Formula	Symmetry	System	experiment	Functional	Remark	Result
InGa2As3	R3	Ti substituting for In (site 2 of 2), 1 in 4	-	HSE03	doubtful	theoretical maximum gap around the Fermi energy 0.284 eV
GaAl4P5	Cm	neutral P vacancy (site 2 of 5), 30-atom cell	-	HSEsol	-	theoretical maximum gap around the Fermi energy 1.071 eV; theoretical highest occupied to lowest unoccupied eigenvalue gap 0.000 eV
Se1 Te2 Zn3	I-4m2, no. 119	neutral antisite Se on the Zn sublattice (next to 4 Te), calculated in a cell of 30 atoms	-	PBE+D3(BJ)	-	theoretical maximum gap around the Fermi energy 1.140 eV; theoretical highest occupied to lowest unoccupied eigenvalue gap 1.140 eV
SiC (silicon carbide)	I-4m2, no. 119	N incorporated on the C sublattice, +1% (001) epitaxial strain, dopant fraction 1/16	undoped SiC (phase not stated): band gap 2.3 eV (298 K, one of two polymorphs)	PBE	-	theoretical maximum gap around the Fermi energy 1.062 eV; theoretical highest occupied to lowest unoccupied eigenvalue gap 0.000 eV
Ge2 Hf1 O8 Sn1	Cmm2, no. 35	neutral missing O atom (site 2 of 4), calculated in a cell of 24 atoms	-	LAK	-	theoretical maximum gap around the Fermi energy 1.800 eV; theoretical highest occupied to lowest unoccupied eigenvalue gap 1.800 eV
ordered In0.8Ga0.2P	Imm2, no. 44	Se incorporated on the P sublattice (next to 4 In), Se doping level: 10%	undoped In0.8Ga0.2P (alloy, F-43m): band gap 1.54 eV (single crystal, 300 K, direct, absorption)	r2SCAN	-	theoretical maximum gap around the Fermi energy 0.943 eV; theoretical highest occupied to lowest unoccupied eigenvalue gap 0.000 eV
hexagonal cadmium telluride	-	neutral missing Te atom, calculated in a cell of 36 atoms	CdTe (P63mc): band gap 1.47 eV (film, UV-Vis absorption)	mBJ	-	theoretical maximum gap around the Fermi energy 1.665 eV; theoretical highest occupied to lowest unoccupied eigenvalue gap 1.665 eV
α-cristobalite SiO2	P43212	neutral O vacancy, 24-atom cell	undoped SiO2 (quartz, P3121): band gap 9.0 eV (approximate)	PBE	-	theoretical maximum gap around the Fermi energy 6.042 eV; theoretical highest occupied to lowest unoccupied eigenvalue gap 6.042 eV
ZnGaPS	R3m	Se substituting for S, 1 in 7	-	PBEsol	-	theoretical maximum gap around the Fermi energy 1.747 eV; theoretical highest occupied to lowest unoccupied eigenvalue gap 1.747 eV
ordered Ge0.25Si0.75	Pmm2, no. 25	neutral Si interstitial, +1% equibiaxial strain in (100) ∥ cubic {110}, supercell size: 32 atoms	-	PBEsol	-	theoretical maximum gap around the Fermi energy 0.366 eV; theoretical highest occupied to lowest unoccupied eigenvalue gap 0.000 eV
B3 N2 P1	R32, no. 155	C incorporated on the N sublattice (site 2 of 2), 1 out of 12	-	PBE+D3(BJ)	doubtful: the moment doesn't fit the electron count, so bands are partly filled on this k-mesh	theoretical maximum gap around the Fermi energy 0.576 eV; theoretical highest occupied to lowest unoccupied eigenvalue gap 0.000 eV
Ba1 Cu1 F4	Cmc21, no. 36	-	-	HSEsol	doubtful	theoretical maximum gap around the Fermi energy 2.989 eV
Cd1 Lu2 S4	Fd-3m, no. 227	-	band gap 2.5 eV (powder, 300 K, optical)	PBE+D3(BJ)	-	theoretical maximum gap around the Fermi energy 1.024 eV; theoretical highest occupied to lowest unoccupied eigenvalue gap 1.024 eV
ordered Mg0.5Zn0.5Si0.5Ge0.5O3	R3, no. 146	neutral antisite Ge on the Mg sublattice, calculated in a cell of 40 atoms	-	PBE	-	theoretical maximum gap around the Fermi energy 1.851 eV; theoretical highest occupied to lowest unoccupied eigenvalue gap 1.851 eV
calcite-type zinc carbonate	-	neutral C interstitial, calculated in a cell of 40 atoms	-	HSEsol	-	theoretical maximum gap around the Fermi energy 3.636 eV; theoretical highest occupied to lowest unoccupied eigenvalue gap 3.636 eV
AuI (gold(I) iodide)	P42/ncm, no. 138	Te incorporated on the I sublattice, 6.25% Te-doped, under +3% (001) epitaxial strain	-	HSE03	-	theoretical maximum gap around the Fermi energy 1.419 eV; theoretical highest occupied to lowest unoccupied eigenvalue gap 0.284 eV; net spin magnetization integrated over the cell 1 μB; maximum atom-resolved spin moment 0.431 μB
ordered Ge0.2Si0.8	Cm, no. 8	neutral Si interstitial, calculated in a cell of 30 atoms	Ge0.2Si0.8 (alloy, amorphous): optical gap 1.62 eV (film, hydrogenated (a-Si1-xGex:H), glow discharge)	TPSS	-	theoretical maximum gap around the Fermi energy 0.412 eV; theoretical highest occupied to lowest unoccupied eigenvalue gap 0.000 eV
triclinic magnesium pyroborate	-	Ga incorporated on the Mg sublattice (site 2 of 2), Ga doping level: 12.5%	-	PBE	-	theoretical maximum gap around the Fermi energy 2.841 eV; theoretical highest occupied to lowest unoccupied eigenvalue gap 0.000 eV
Ga3 O7 P1	R3m, no. 160	neutral missing Ga atom, calculated in a cell of 33 atoms	-	PBE+D3(BJ)	-	theoretical maximum gap around the Fermi energy 2.594 eV; theoretical highest occupied to lowest unoccupied eigenvalue gap 0.087 eV
vacancy-ordered double perovskite rubidium hexabromotellurate	-	neutral Br interstitial, calculated in a cell of 36 atoms	undoped Rb2TeBr6 (Fm-3m): optical gap 2.07 eV (powder, UV-visible absorption edge)	r2SCAN	-	theoretical maximum gap around the Fermi energy 0.442 eV; theoretical highest occupied to lowest unoccupied eigenvalue gap 0.000 eV
Al1 B1 N2	P3m1, no. 156	at a (0001) biaxial strain of -1.6%	-	HSE06@PBE	-	theoretical maximum gap around the Fermi energy 5.313 eV; theoretical highest occupied to lowest unoccupied eigenvalue gap 5.313 eV
Mg2 O8 Ti3	P63mc, no. 186	-	-	HSE06	-	theoretical maximum gap around the Fermi energy 4.324 eV; theoretical highest occupied to lowest unoccupied eigenvalue gap 4.324 eV
ordered Sc2S1.5Se1.5	-	Pb incorporated on the Sc sublattice (next to 4 S and 2 Se) in a sheet, 1 out of 8	-	HSE06	-	theoretical maximum gap around the Fermi energy 0.956 eV; theoretical highest occupied to lowest unoccupied eigenvalue gap 0.000 eV
Ga5AlN6	P3m1	O substituting for N (site 6 of 6), 5.56% O	-	WC	-	theoretical maximum gap around the Fermi energy 1.641 eV; theoretical highest occupied to lowest unoccupied eigenvalue gap 0.000 eV
Al1 In1 O3	P1, no. 1	-	-	HSE06@PBE	-	theoretical maximum gap around the Fermi energy 3.350 eV; theoretical highest occupied to lowest unoccupied eigenvalue gap 3.350 eV
ordered W0.75Mo0.25S1.25Se0.75	Cm, no. 8	-	-	PBE+D3(BJ)	-	theoretical maximum gap around the Fermi energy 0.775 eV; theoretical highest occupied to lowest unoccupied eigenvalue gap 0.775 eV
BiInO3 (bismuth indate)	R32, no. 155	neutral antisite Bi on the In sublattice, calculated in a cell of 30 atoms	-	HSE03	-	theoretical maximum gap around the Fermi energy 2.808 eV; theoretical highest occupied to lowest unoccupied eigenvalue gap 2.808 eV
SnPb3O4	I4mm	Cu substituting for Sn, 1 in 4	-	HSEsol	-	theoretical maximum gap around the Fermi energy 1.765 eV; theoretical highest occupied to lowest unoccupied eigenvalue gap 1.765 eV; net spin magnetization integrated over the cell 1 μB; maximum atom-resolved spin moment 0.694 μB
GeBiSbTe4	-	neutral Te vacancy (next to 3 Bi and 3 Ge) in a sheet, 28-atom cell	-	HSE06@PBE	-	theoretical maximum gap around the Fermi energy 0.511 eV; theoretical highest occupied to lowest unoccupied eigenvalue gap 0.177 eV
HfGeO4	Cmmm	neutral O interstitial, 24-atom cell	-	PBE0@PBE	-	theoretical maximum gap around the Fermi energy 4.641 eV; theoretical highest occupied to lowest unoccupied eigenvalue gap 4.641 eV
In2GaAlO6	P-6m2	neutral Ga-on-In antisite, 30-atom cell	-	HSE06@PBE	-	theoretical maximum gap around the Fermi energy 3.345 eV; theoretical highest occupied to lowest unoccupied eigenvalue gap 3.345 eV
Cu2 Ga1 O4 Sc1	P-3m1, no. 164	neutral missing Ga atom, calculated in a cell of 32 atoms	-	r2SCAN0	-	theoretical maximum gap around the Fermi energy 1.762 eV; theoretical highest occupied to lowest unoccupied eigenvalue gap 0.000 eV; net spin magnetization integrated over the cell 3 μB; maximum atom-resolved spin moment 0.315 μB